Calculated properties

* SrSn4Se5 in Immm, -1% uniaxial strain along [010]: HISS calculated lowest direct bandgap 0.592 eV, energy relative to the unstrained structure 1.178 meV/atom, longitudinal stress in uniaxial tension (+) or compression (−) -1.373 GPa
* BeZnGe2N4 in I-4: hybrid DFT (HSE06) calculated lowest direct bandgap 3.830 eV
* MgZnCd₂Te₄ in Cm, No. 8, +3% biaxial strain in the (010) plane: PBEsol+D3(BJ) calculated lowest direct bandgap 0.669 eV
* HfPb₂GeO₈ in Cmmm, No. 65: TASK calculated lowest direct bandgap 1.416 eV
* In3Al2GaSb6 in P31m: PBE0-1/3 calculated lowest direct bandgap 1.933 eV
* Al₂PSb in R3m, No. 160, +1.5% uniaxial strain along [0001]: DFT-PBEsol calculated lowest direct bandgap 0.506 eV
* kesterite CZGeS in I4̄, No. 82: rMGGAC calculated lowest direct bandgap 1.249 eV; vs measured: band gap = 2.07 eV (300 K, optical transmission)
* InGa₆N₇ in R3m, No. 160: revPBE0+SOC calculated lowest direct bandgap 2.585 eV
* LaGa₆AlN₈ in P4̄2m, No. 111: r²SCAN+SOC calculated lowest direct bandgap 2.163 eV
* Mg3Hg2O5 in Immm: hybrid DFT (HSE06) calculated lowest direct bandgap 1.113 eV
* Sc₅AlN₆ in Pmmm, No. 47: vdW-DF3-opt1 calculated lowest direct bandgap 0.158 eV
* cubic gallium mononitride, +3% biaxial strain in the (110) plane: hybrid DFT (HSE06) calculated lowest direct bandgap 2.459 eV; vs measured: unstrained GaN (zincblende, F-43m): band gap = 3.27 eV (direct)
* scandium orthovanadate in Cmcm, No. 63: hybrid DFT (HSE06) calculated lowest direct bandgap 4.639 eV; vs measured: ScVO4 (I41/amd): optical gap = 3.49 eV (77 K, lowest band of the luminescence excitation spectrum)
* HfSnPtSe₆ in R3, No. 146, at 3 GPa: r²SCAN+D3(BJ) calculated lowest direct bandgap 1.212 eV
* Al8P5Sb3 in Pm, +2.25% biaxial strain in the (010) plane: MS-B86bl calculated lowest direct bandgap 0.833 eV
* RbAgCaH4 in I4mm, on the lattice of RbKCaH4: HISS+SOC calculated lowest direct bandgap 3.627 eV